tetragonal HfSrO₃
functional: r2SCAN meta-GGA
lowest zone-center optical phonon frequency (negative if imaginary): -74.90 1/cm
direction-averaged optical dielectric constant: 4.084
long-wavelength refractive index n∞ averaged over polarisation directions: 2.021
refractive index difference ne − no: 0.027

VTa₂Si₂C₅ (P3m1)
functional: HSE06 hybrid DFT
V/N: 11.9 Å^3/atom

BaCaAg2Te2F2 (P4mm)
functional: r2SCAN-L
V/N: 23.0 Å^3/atom

In3AlO6 (P-6m2)
functional: MACE-MPA-0 (machine-learned potential)
elastic stiffness c44: 76.41 GPa
ν (Hill average): 0.330
longitudinal wave speed cL in a polycrystal: 6.345 km s⁻¹
aggregate shear-wave velocity VS: 3.194 km s⁻¹
Debye temperature from elastic wave velocities: 457.3 K

WMoNaK₃O₈ (P3m1)
functional: r2SCAN meta-GGA
V/N: 17.0 Å^3/atom

InGa3Al2P2As4 (P1)
functional: DFT (PBEsol)
remark: doubtful
direction-averaged optical dielectric constant: 11.44
long-wavelength refractive index n∞ averaged over polarisation directions: 3.383

Al2Se5 (C2/m), -3% uniaxial strain along [010], other dimensions held
functional: HSE06+D3(BJ)
lowest zone-center optical phonon frequency (negative if imaginary): -73.46 1/cm

CdZnSr₄ (Cmmm)
functional: HSE06 hybrid DFT
calculated VBM–CBM gap: 0.00 eV

B₂AsP (Cm)
functional: GFN1-xTB (tight binding)
enthalpy of mixing ΔH_mix from the P63mc end members BP and BAs: 10.50 meV/atom

Ga₂SeTe₂ (Cc), (010) in-plane biaxial strain of -1.5%, no out-of-plane cell relaxation
functional: evGW0@r2SCAN
calculated minimum direct band gap: 2.179 eV
lab value: unstrained Ga2SeTe2 (defect zincblende with ordered vacancy planes, F-43m): band gap 1.22 eV (optical transmission and reflectance)

PtMn₂Ge (P4/mmm), -2.4% uniaxial strain parallel to [100]
functional: SevenNet-0 (machine-learned potential)
remark: without LO-TO splitting
highest-frequency Γ mode without LO–TO splitting: 189 1/cm

Al₅AsSb₄ (I4̄), pressure: 0.5 GPa
functional: evGW0@PBEsol
calculated minimum direct band gap: 2.099 eV

In₄AuPd₂ (C2/m), +4.5% shear deformation between [010] and [001]
functional: HISS
calculated VBM–CBM gap: 0.00 eV

Si₃GeSn₂ (I4̄m2), under biaxial strain of +2% in the (001) plane
functional: HSE06 hybrid DFT
calculated VBM–CBM gap: 0.56 eV

AlGaB₃N₅ (R3m), pressure: 10 GPa
functional: DFT (PBEsol)
V/N: 7.6 Å^3/atom

ZrTa3Si2 (Fmm2)
functional: HSE06 hybrid DFT
enthalpy of formation: -0.69 eV/atom

CdRb₂GeSe₄ (I4̄2m), keeping the K₂CdGeSe₄ lattice
functional: r2SCAN meta-GGA
remark: without LO-TO splitting
highest-frequency Γ mode without LO–TO splitting: 276 1/cm

MgCa₂O₃ (P3̄m1)
functional: DFT (PBEsol)
Debye temperature from elastic wave velocities: 692.6 K

BiPO₄ (Cmcm)
functional: QSGW
calculated minimum direct band gap: 6.894 eV

IrCsO₂ (P3̄m1)
functional: DFT (PBEsol)
remark: without LO-TO splitting
highest-frequency Γ mode without LO–TO splitting: 485 1/cm

zinc-blende AlP
functional: DFT-LDA
remark: without LO-TO splitting
highest-frequency Γ mode without LO–TO splitting: 440 1/cm
lab value: zone-centre TO phonon 54.6 meV (300 K)

Al6AsP2Sb3 (C2/m)
functional: r2SCAN meta-GGA
V/N: 20.0 Å^3/atom

PdAuCa₂ (P4/mmm)
functional: r2SCAN meta-GGA
basal-plane resistivity scaling figure of merit (ρ0λ): 14.35 10⁻¹⁶ Ω m²
ρ0 × λ (∥ c): 13.62 10⁻¹⁶ Ω m²

HfSnO₃ (R3m), R3c before relaxation
functional: MS0
enthalpy of formation: -2.66 eV/atom